Simulation summary

[DFT (PBEsol)] ScBiO3 (space group Pm-3m, no. 221): calculated band gap = 0.76 eV
[MACE-MPA-0 (machine-learned potential)] Pd3Fe (space group Pmmn, no. 59): elastic Debye temperature = 298.2 K
[revPBE+D3(BJ)] SiS2 (space group P2_1/c, no. 14), +1.5% biaxial strain parallel to (100) (remark: without LO-TO splitting): highest zone-center phonon = 594 cm-1 [observed: unstrained SiS2 (bulk chain structure of edge-sharing tetrahedra, Ibam): highest zone-centre phonon 630 cm⁻¹ (Raman)]
[PBE+U] cubic CaVO3 (space group Pm-3m, no. 221): magnetic moment = 0.20 μB/atom